DFT-LDA run on trigonal Al₂Cu (P3̄m1), (0001)-plane biaxial strain: +1% finished: near-Fermi-level density of states (DOS, window half-width ≈ 0.2 eV) = 0.225 states/eV per atom, average electron speed at the Fermi level = 10.34 10⁵ m/s, mean in-plane stress (negative in compression) = 1.782 GPa
AM05 run on Mg2GeSnO6 (Cc) finished: electron effective mass = 0.36 m_e
LAK run on LaMnSi2 (Cmcm) finished: magnetization M = 0.8 μB/atom; vs measured: net moment 0.45 μB/atom (extrapolated to infinite field, at 4.2 K, by magnetic measurements, on a polycrystal)
r2SCAN meta-GGA run on cubic BaIn (Pm3̄m) finished: near-Fermi-level density of states (DOS, window half-width ≈ 0.2 eV) = 0.729 states/eV per atom, average electron speed at the Fermi level = 5.780 10⁵ m/s